Compound	Symmetry	System	Theory	Result	experiment
Cu5NiF8	R-3m	-	PBE+U	net spin moment 0.21 Bohr magnetons per atom	-
TiIrO4	P2_1/c	-0.5% axial strain in the [001] direction	PBEsol	longest O bond length in the first coordination shell 2.015 Å; mean strain normal to the load axis 0.199 %	-
CeLaCu4	F-43m	-	PBEsol	D(E) averaged from about 0.2 eV below to about 0.2 eV above EF 1.499 states/eV per atom; DOS spin polarization near EF 8.67 %; largest local magnetic moment (spin contribution) 0.506 μB	-
MgGeBr6	-	two-dimensional (2D) nanosheet	HSE06@PBE	computed bandgap 2.73 eV	-
InGaAsSb	Cm	+2% (010) biaxial strain	PBE	longest Sb bond length in the first coordination shell 2.907 Å; lattice strain perpendicular to the (010) planes -1.105 %	-
HgSO4	F-43m	-	PBEsol	computed bandgap 1.65 eV	HgSO4 (Pmn21): band gap 4.13 eV (298 K, UV-Vis-NIR transmittance)
Sn5ZnO6	Cm	-	PBEsol	average distance from the Sn site to its 5 nearest neighbors 2.511 Å	-
W2CO	Cc	at 4 GPa	PBE	cell volume per atom 10.6 Å³/atom	-